Simulation summary

Formula; Space group; System; measured; Theory; Remark; Result
Cs2CdSn3Se8; P212121; -; a = 7.934, b = 12.734, c = 18.539 Å (293 K, diffraction, on the paper's own axes); BLYP; it relaxed far from the starting structure; "cell parameter a 8.367 Å; b lattice parameter 14.899 Å; length of lattice vector c 19.755 Å"
PrPt2; Fd-3m; -; a = 7.711 Å (MgCu2 type); LAK; -; cell parameter a 7.904 Å
cobalt monoboride; Pnma; -; volume = 7.86 Å³/atom (diffraction); r²SCAN0; -; volume 7.7 Å3/atom
Cs3 Cu2 I5; Pnma; -; -; vdW-DF2; -; formation enthalpy -1.11 eV per atom
Gd1 Pd1; Cmcm; -; volume = 22.41 Å³/atom (diffraction); HSE06+D3; -; volume 21.6 Å3/atom
wurtzite aluminium nitride; -; r²SCAN-relaxed geometry; band gap = 6.0 eV (wurtzite, 300 K); G₀W₀@PBE; -; computed lowest direct bandgap 6.02 eV
Bi4Si3O12; I-43d; -; static permittivity = 13.7 (single crystal, dielectric measurement versus frequency); r²SCAN+rVV10; -; static dielectric constant 15.8
K2Si2O5; Cc; -; -; RPBE; it relaxed far from the starting structure; "cell parameter a 17.090 Å; b lattice parameter 11.602 Å; length of lattice vector c 10.288 Å; crystallographic angle β 116.61 °"
trimagnesium diantimonide; P-3m1; -; volume = 26.18 Å³/atom (diffraction); PBEsol; -; volume 25.8 Å3/atom
Br1 Cs1 I2 Pb1; Pnma; structure relaxed with r2SCAN+rVV10; -; r²SCANh; -; computed lowest direct bandgap 2.57 eV
cobalt triphosphide; Im-3; -; bulk modulus = 152 GPa (skutterudite); AM05; -; incompressibility 167 GPa
osmium; P6_3/mmc; -; volume = 13.98 Å³/atom (diffraction); OFR2; -; volume 13.9 Å3/atom
marcasite FeTe2; Pnnm; -; band gap = 0.92 eV (marcasite, polycrystal, thermal gap, from data above 600 K); PBE; -; computed E_gap 0.07 eV
Ag1 Cs2 S4 V1; Fddd; -; a = 5.846, b = 13.943, c = 24.241 Å (diffraction, on the paper's own axes); PBEsol; -; "cell parameter a 5.721 Å; b lattice parameter 13.948 Å; length of lattice vector c 23.972 Å"
gamma′-Fe4N; Pm-3m; -; saturation moment per atom = 1.8 μB (γ', 0 K); BEEF-vdW; -; net magnetic moment μ 2.05 Bohr magnetons per atom
L12 FePd3; Pm-3m; -; ordered moment = 2.73 μB (AuCu3 type, for Fe, literature value, atomic order possibly incomplete), ordered moment = 0.35 μB (AuCu3 type, for Pd); r²SCANh; -; "spin magnetic moment of Fe 3.75 Bohr magnetons; spin magnetic moment of Pd 0.37 Bohr magnetons"